First-principles data

Calculations on RbScO$_2$ (space group P6$_3$/mmc) with HSE06 yield a computed E$_{gap}$ of 5.10 eV.

With r2SCAN+rVV10, we obtain for Cs$_4$HgTe$_2$ (space group P3m1) a computed E$_{gap}$ of 1.94 eV.

In the lab, NbRu3 (phase not stated) shows a band gap of 0 eV (a metal, no gap). Calculations on L12 NbRu$_3$ with r2SCAN yield a computed E$_{gap}$ of 0.00 eV.

With r2SCAN+rVV10, we obtain for CsGaCl4 (space group I41/a) a computed E$_{gap}$ of 5.11 eV.

With r2SCAN+rVV10, we obtain for YbMg$_2$Sb$_2$ (space group P$\bar{3}$m1) a computed E$_{gap}$ of 0.00 eV.

In experiments on InGaS3 (P61), the band gap is 2.73 eV (imaging spectroscopic ellipsometry). With HSE06+D3, we obtain for InGaS$_3$ (space group Cmc2$_1$) a computed E$_{gap}$ of 2.86 eV.

With HSE06, we obtain for SiH2 (space group Pnma) a computed E$_{gap}$ of 3.84 eV.

Calculations on KCdBS$_3$ (space group P1) with G0W0 with spin-orbit coupling yield a computed E$_{gap}$ of 3.79 eV.